Within r²SCAN, LiMgTiF6 (space group P312) is found to have a volume of 10.6 Å³ per atom. Within PBE0, K2Cr3Hf4Si3O24 (space group C2, #5) is found to have a volume of 16.0 Å³ per atom. In experiments on WC (P-6m2), the volume is 10.32 Å³/atom (diffraction). Within PBEsol, tungsten carbide (WC) (space group Fm-3m, #225) is found to have a volume of 10.3 Å³ per atom. LaLuSc2Te6 (space group Cmc2_1, #36) was studied in HSE06, where its volume equals 34.6 Å³ per atom. Within r2SCAN+rVV10, Li2SrSiTe4 (space group Pnma, #62) is found to have a volume of 33.4 Å³ per atom. Within HSE06, Al4Ge3O12 (space group C2/m, #12) is found to have a volume of 9.6 Å³ per atom. Within r²SCAN, Ti3Mo5Rh2 (space group P4/mmm, #123) is found to have a volume of 15.3 Å³ per atom. Within r²SCAN, Ho2ReH6 (space group Fm-3m, #225) is found to have a volume of 9.9 Å³ per atom. Within HSE06, Cs28HgZn7P14 (space group R-3) is found to have a volume of 43.2 Å³ per atom. In the lab, As4S4 (P21/c) shows a volume of 25.09 Å³/atom (diffraction). Within HSE06+D3, As4S4 (space group P21/c) is found to have a volume of 23.1 Å³ per atom. Within r²SCAN, Ti4NbCN4 (space group P6_3/mmc, #194) is found to have a volume of 9.8 Å³ per atom. Rb2CuTaTe4 (space group Fddd, #70) was studied in r²SCAN, where its volume equals 37.9 Å³ per atom. CsPt2S3 (space group R-3m, #166) was studied in optB86b-vdW, where its volume equals 25.4 Å³ per atom. Within r2SCANh, rhombohedral BiAlO3 is found to have a volume of 11.1 Å³ per atom. Within r²SCAN, Y5Os2Si (space group I4/mcm, #140) is found to have a volume of 24.7 Å³ per atom. NiVSi2O7 (space group P1, #1) was studied in r2SCAN+U, where its volume equals 10.5 Å³ per atom. B3O2F5 (space group P21) was studied in r²SCAN, where its volume equals 11.5 Å³ per atom. BeAlB (space group F-43m, #216) was studied in r²SCAN, where its volume equals 10.1 Å³ per atom. La4Pd3 (space group I-43d, #220) was studied in r²SCAN, where its volume equals 27.8 Å³ per atom. Within r2SCAN+rVV10, Pt4Hf3S14 (space group P-3, #147) is found to have a volume of 21.9 Å³ per atom. Al2Ge3As4 (space group P-3m1) was studied in HSE06, where its volume equals 23.3 Å³ per atom. As measured, CaBi2 (Cmcm) has a volume of 30.82 Å³/atom (diffraction). Within r2SCAN+rVV10, CaBi2 (space group I4_1/amd, #141) is found to have a volume of 30.6 Å³ per atom. Within r2SCAN+rVV10, BeIn6As4Se4 (space group F-43m, #216) is found to have a volume of 26.8 Å³ per atom. GaCr5Se8 (space group C2/m) was studied in r²SCAN, where its volume equals 21.4 Å³ per atom. Ca2ScIn2GaO8 (space group Cm) was studied in HSE06, where its volume equals 13.3 Å³ per atom. GdNiO2 (space group C2/m, #12) was studied in r2SCAN+U, where its volume equals 16.1 Å³ per atom. Within r2SCAN+rVV10, HgPt2Se2S2 (space group P2/m, #10) is found to have a volume of 22.6 Å³ per atom. CaZn2Al2Ge2 (space group P-3m1, #164) was studied in r²SCAN, where its volume equals 20.5 Å³ per atom. Within r2SCAN+rVV10, Na2MgTe2 (space group Ibam) is found to have a volume of 30.6 Å³ per atom. Zr2CI2 (space group P-3m1, #164) was studied in r2SCAN+D4, where its volume equals 23.2 Å³ per atom. MgCdSb4 (space group C2, #5) was studied in r2SCAN+rVV10, where its volume equals 31.0 Å³ per atom. Cs4Mg7In2Sn2Sb12 (space group P23) was studied in r2SCAN+rVV10, where its volume equals 34.6 Å³ per atom.